Q: What does DFT-r2SCAN give for alpha-titanium?
A: The elastic shear modulus is 54 GPa and the elastic modulus is 140 GPa.
In the lab, it shows a shear modulus of 43.8 GPa (293 K) and a Young's modulus of 110 GPa (hcp).

Q: What does DFT-HSE06 give for AlCuTeSe (Cc, no. 9)?
A: The total magnetic moment per atom is 0.00 μ_B/atom.

Task: estimate the DFT-r2SCAN result for MnTl₂GeTe₄ (I4̄2m, no. 121).
Answer: density 6.75 g/cm³ and atomization energy per atom 2.90 eV/atom

Task: estimate the r²SCANh result for Mg15HgTa8N24 (P1).
Answer: total magnetic moment per atom 0.00 μ_B/atom

Q: What does DFT-r2SCAN give for the (116) face of ordered Cu₂Hg₀.₆Cd₀.₄SnS₄ (C2, no. 5)?
A: The surface formation energy is 0.47 J/m².

Q: What does DFT-r2SCAN give for the (0001) face of 4Hb-tantalum(IV) sulfide?
A: The surface formation energy is 0.06 J/m².

Q: What does the study of adsorption in the RPA (on RPBE's orbitals and structures) give for the (0001) face of ZnCu₆Ge (P6̄m2, no. 187)?
A: The RPA energy of atop CO relative to its most stable non-atop site is -0.10 eV.

Task: estimate the r²SCAN+U result for SnCu₈Sr₁₅O₂₄ (P1, no. 1).
Answer: bulk modulus B 103 GPa

Task: estimate the DFT-r2SCAN result for the (010) surface of Ni2V2O7 (P21/c).
Answer: surface formation energy 0.74 J/m²

Task: estimate the DFT-r2SCAN result for the (100) face of Ga₉Ni₁₃ (C2/m, no. 12) (no spin).
Answer: surface formation energy 1.88 J/m²

Q: What does DFT-r2SCAN give for TiWAl6 (P4/mmm)?
A: The bulk modulus B is 137 GPa.

Task: estimate the an optimally tuned hybrid with spin-orbit coupling result for Zn₂SrP₂ (P3̄m1, no. 164).
Answer: computed bandgap energy 1.50 eV
Experimentally, it has a band gap of 1.7 eV (powder, diffuse reflectance).